Calculated properties

[BLYP] CdS, (11-20)-oriented film, slab thickness of about 8 Å: electron affinity = 3.9 eV
[LDA] hexagonal Mn3Sn (space group P6_3/mmc), (0001) face, film thickness 6.5 Å: calculated energy gap = 0.0 eV; vs experimental value: bulk Mn3Sn (P63/mmc): band gap 0 eV (a metal, no gap)
[SevenNet-0 (machine-learned potential)] rhombohedral InAlSbBi (space group R3m): ΔHf = 0.0 eV atom⁻¹
[PET-OMAD-S (machine-learned potential)] trigonal WHfS2Te2 (space group P3m1), point defect Sb_Te (next to 3 W), site fraction 1/8 (remark: doubtful: it includes the strain energy of another functional's geometry): substitutional energy = 0.7 eV
[PBEsol] orthorhombic TaNbW2Mo2 (space group Amm2), (0 1 0) face, film thickness 4.5 Å: nearest-neighbor distance averaged over all atoms = 2.599 angstrom, vertical distance between the film's topmost and bottommost nuclei = 2.332 angstrom, shortest interatomic distance d_min = 2.535 angstrom
[r2SCAN] TiCrN2 (space group P4/mmm), (110) surface, 8.3 Å film: D(E) averaged from about 0.2 eV below to about 0.2 eV above EF = 0.278 states/eV per atom, spin polarization around the Fermi energy = 5.29 %, maximum site-projected spin moment = 2.869 μB
[HSE06] ordered GaAs0.4Sb0.6, (100)-oriented film, approximately 8 Å thick, {110} in cubic notation, with nitrogen replacing the outermost arsenic: calculated min. direct gap = 1.393 eV
[PET-OMat-S (machine-learned potential)] α′-Ag3In: average volume per atom = 19 Å^3/atom; vs experimental value: volume 17.79 Å³/atom (diffraction)
[PBEsol] orthorhombic ordered Ta0.2Nb0.8N (space group Amm2), point defect Zr_Nb (site 1 of 4), x_Zr = 25%: unit cell dimension a = 2.863 angstrom, b lattice parameter = 2.964 angstrom, lattice parameter c = 25.69 angstrom, mean distance between the dopant and its 6 nearest neighbours = 2.280 angstrom, ΔV/V (per-atom volumes) = 2.365 %
[PBEsol+D3(BJ)] MgZnSe2 (space group P3m1): calculated energy gap = 1.4 eV
[PBE] tetragonal PtNiSi2 (space group P4mm): D(E) averaged from about 0.2 eV below to about 0.2 eV above EF = 0.245 states/eV per atom, mean Fermi velocity ⟨vF⟩ = 5.838 10⁵ m/s
[PBE+rVV10L] monoclinic In2Ga2SSe3 (space group Cm), isolated sheet, layer count 2 (remark: doubtful): VBM depth below vacuum = 6.0 eV
[PBE+D3(BJ)] monoclinic Ga2AlN3 (space group Cm), point defect C_N (site 4 of 6), x_C = 8.33% (remark: doubtful): total magnetic moment per cell = 0.101 μB, maximum site-projected spin moment = 0.018 μB
[PBE] rhombohedral PtAuZn2Ge2 (space group R3m): D(E) averaged from about 0.4 eV below to about 0.4 eV above EF = 0.368 states/eV per atom
[PBE+D3(BJ)] CrMn2O6 (space group Cmce), sheet, 1 layer: nearest-neighbor distance averaged over all atoms = 1.915 angstrom, geometric thickness (center to center of the outermost atoms) = 1.912 angstrom, unit cell dimension a = 4.990 angstrom
[revPBE] orthorhombic SnSi4Ge2C3 (space group Imm2) (remark: doubtful: it includes the strain energy of another functional's geometry): E_mix (ref. SnSi4Ge5 and SnSi4C5, both Imm2) = 342.6 meV atom⁻¹